{"compound": "Ir-Al-In compound Ir2AlIn", "space_group": "P-3m1", "method": "PBEsol", "DOS within ~0.4 eV of EF [states/eV per atom]": 0.407}
{"compound": "Ba2SnSb2", "space_group": "Immm", "method": "OFR2", "DOS within ~0.2 eV of EF [states/eV per atom]": 0.409}
{"compound": "Co-Pt-Cu compound CoPt2Cu3", "space_group": "Pmmm", "method": "PBEsol", "a-axis lattice constant [Å]": 2.676, "unit-cell edge length b [Å]": 3.562, "c-axis length [Å]": 7.910, "ρ_calc [g/cm³]": 14.09, "mean nearest-neighbor separation [Å]": 2.554, "shortest center-to-vertex distance in the Cu coordination polyhedron [Å]": 2.485}
{"compound": "TiMnFe2Ir2Al2", "space_group": "I-4", "method": "r²SCAN", "remark": "doubtful: the cells may be in different spin or electronic states, so their differences needn't come from the stated change", "magnetization M [μB/atom]": 0.9}
{"compound": "La-Co-Al-Ga compound La4Co4AlGa", "space_group": "C2", "method": "PET-OMat-S (machine-learned potential)", "volume [Å³ per atom]": 20}
{"compound": "Nb-Cu-Co compound NbCu2Co", "space_group": "P4/mmm", "method": "PET-OMat-S (machine-learned potential)", "lowest optical phonon frequency at Γ (imaginary shown as negative) [cm-1]": 100.3}
{"compound": "Hg3Sn2Se2Te3", "space_group": "C2/m", "method": "r²SCAN", "DOS within ~0.2 eV of EF [states/eV per atom]": 0.324}
{"compound": "IrS2", "space_group": "R-3m", "method": "LDA", "volume [Å³ per atom]": 18, "observed": "IrS2 (Pnma): volume 16.54 Å³/atom (diffraction)"}
{"compound": "titanium chromium sulfide (TiCr2S6)", "space_group": "C2/m", "system": "uniaxially strained by +0.75% along [010]", "method": "HSE06", "calculated energy band gap [eV]": 0.0}
{"compound": "FeSbTe", "space_group": "P21/c", "system": "uniaxially strained by +2.25% along [100]", "method": "revPBE0", "calculated energy band gap [eV]": 1.3}
{"compound": "hafnium titanium nitride (Hf4TiN4)", "space_group": "I4/m", "method": "BLYP", "DOS within ~0.2 eV of EF [states/eV per atom]": 0.466}
{"compound": "Hg3Zn2S2Te3", "space_group": "Imm2", "method": "PBEsol", "VRH shear modulus G [GPa]": 16.53, "Hill Young's modulus EH [GPa]": 44.86, "Poisson's ratio (Voigt–Reuss–Hill average)": 0.357, "polycrystalline longitudinal elastic wave velocity vl [km s⁻¹]": 3.245, "speed of sound (shear waves, polycrystal) [km s⁻¹]": 1.532, "Debye temperature derived from elastic moduli [K]": 169.4}